Crystal & Symmetry & Case & experiment & Method & Remark & Result \\
\hline
monoclinic HgAg$_2$SiS$_3$Se & Cm & (010) surface plane, film 3.9 angstroms in thickness & - & GGA-PBEsol & - & calculated band gap 0.78 eV \\
trigonal NbTa$_5$As$_3$P$_3$ & P3m1 & neutral O interstitial defect, 36-atom host supercell, chemical potentials taken from the elemental phases & - & r²SCAN & - & defect formation energy -2.30 eV \\
Sc2Se2Te & Immm & (100) surface, 3.9 Å film & - & TM & - & electron affinity 4.17 eV \\
trigonal Ti$_6$CN & P$\bar{3}$1c & - & - & r²SCAN & - & density of states within about 0.4 eV of the Fermi level 0.838 states/eV per atom \\
tetragonal AgRhSr$_2$N & P4/mmm & - & - & MACE-MPA-0 (machine-learned potential) & - & volume 23.1 Å³/atom \\
tetragonal InPd$_6$Sb & P4/mmm & neutral Sb-site vacancy, supercell of 32 atoms & - & GGA-PBEsol & - & density of states within about 0.4 eV of the Fermi level 0.715 states/eV per atom \\
orthorhombic Ge$_5$Si$_7$ & Pmm2 & - & - & SevenNet-0 (machine-learned potential) & - & energy of formation -0.01 eV/atom \\
rhombohedral Cu$_6$Pt & R$\bar{3}$m & - & - & r²SCAN & - & density of states within about 0.2 eV of the Fermi level 0.291 states/eV per atom \\
orthorhombic Ni$_2$CoTe$_2$ & Ibam & (110) surface plane, film 10.3 angstroms in thickness & - & DFT-LDA & - & density of states within about 0.2 eV of the Fermi level 0.812 states/eV per atom \\
monoclinic Co$_3$Fe$_5$B$_8$ & Pm & - & - & PBEsol+DMFT & - & largest lasting moment of a d shell in the paramagnet 1.001 μB; largest instantaneous moment of a d shell 1.933 μB \\
trigonal SnSiTe$_3$ & P$\bar{3}$1m & - & - & r²SCAN & doubtful: it includes the strain energy of another functional's geometry & energy of formation -0.19 eV/atom \\
Cu5Si & P-62m & (10-10) surface, 11.4 Å film & - & r²SCAN & - & work function 4.53 eV \\
Ti2Rh & I4/mmm & Hf substituting for Rh, 1 in 9 & - & HSE & - & substitution energy 4.15 eV \\
tetragonal AlSc$_2$Cu$_3$SiSe$_8$ & P$\bar{4}$ & - & - & HSE & - & calculated band gap 2.32 eV \\
NiAs-type ScTe & - & (11$\bar{2}$0) surface plane, film 6.1 angstroms in thickness & - & GGA-PBEsol & - & surface energy 0.87 J/m2 \\
trigonal Ni$_8$Co$_2$MnFe & P$\bar{3}$1m & - & - & HSE12s & - & volume 12.7 Å³/atom \\
tetragonal Mo$_2$WNbSi$_8$ & I4/mmm & - & - & MS2 & - & density of states within about 0.4 eV of the Fermi level 0.227 states/eV per atom \\
monoclinic PbS & P2$_1$/m & Sn substitutional on Pb (6-fold site), site fraction 1/16 & - & GGA-PBEsol & - & substitution energy 0.10 eV \\
LiBr & F-43m & neutral Li vacancy, 54-atom cell & undoped LiBr (Fm-3m): optical gap = 7.2 eV (lowest absorption peak) & r2SCAN+D3(BJ) & - & calculated widest gap near the Fermi level 5.561 eV; calculated gap between filled and empty levels 0.000 eV \\
orthorhombic Rh$_2$Cr & Cmcm & (010) surface plane, film 13.7 angstroms in thickness & - & r2SCAN+rVV10 & - & work function 5.07 eV \\
PdIn2 & C2/m & Sn substituting for In (11-fold site), 1 in 24 & - & optB88-vdW & - & density of states within about 0.4 eV of the Fermi level 0.378 states/eV per atom \\
Ta2Ti3C5 & R-3m & neutral C vacancy (next to 3 Ta and 3 Ti), 40-atom cell & - & r2SCAN+SOC & - & density of states within about 0.4 eV of the Fermi level 0.252 states/eV per atom \\
trigonal TiNb$_2$Ba$_3$O$_9$ & P$\bar{3}$m1 & - & - & r²SCAN & - & energy of formation -3.28 eV/atom \\
tetragonal Ga$_2$PSb & I$\bar{4}$2d & (110) surface plane, film 16.3 angstroms in thickness & - & HSE & - & mean distance to the nearest neighbour 2.432 Å; distance between the film's outermost nuclei 15.01 Å; shortest distance between two atoms 2.313 Å \\
orthorhombic Al$_5$Ag$_2$Sr & Immm & Cd substitutional on Ag, site fraction 1/8 & - & GGA-PBEsol & - & density of states within about 0.4 eV of the Fermi level 0.300 states/eV per atom \\
monoclinic Al$_3$PAs$_2$ & C2 & - & - & r2SCAN+rVV10 & - & mean electron mass 0.30 m_e \\
tetragonal Al$_5$CuIr$_4$ & P4/mmm & (110) surface plane, film 4.2 angstroms in thickness & - & rev-vdW-DF2 & - & work function 5.25 eV \\
cubic SrBa & Fd$\bar{3}$m & (311) surface plane, film 11.5 angstroms in thickness & - & r²SCAN & - & surface energy 0.40 J/m2 \\
rhombohedral Ni$_4$PtFe$_3$ & R$\bar{3}$m & - & - & HSE & doubtful: the cells may be in different spin or electronic states, so their differences needn't come from the stated change & density of states within about 0.4 eV of the Fermi level 0.353 states/eV per atom; spin polarisation near the Fermi level -52.29 %; largest spin moment on one atom 3.297 μB \\
orthorhombic RuTiHf & Cmcm & - & - & r²SCAN & - & density 10.76 g/cm³; mean distance to the nearest neighbour 2.716 Å; lattice constant a 4.464 Å; lattice constant b 10.09 Å; lattice constant c 4.487 Å; mean distance from Hf to its 14 nearest neighbours 3.000 Å \\
monoclinic GaInBP$_3$ & Cm & neutral H interstitial defect, 36-atom host supercell, chemical potentials taken from the elemental phases & - & r2SCAN+D3(BJ)-ATM & - & defect formation energy 0.63 eV \\
Pd3Al & I4/mcm & (101) surface, 6.7 Å film & - & r2SCAN+SOC & - & density of states within about 0.2 eV of the Fermi level 0.371 states/eV per atom \\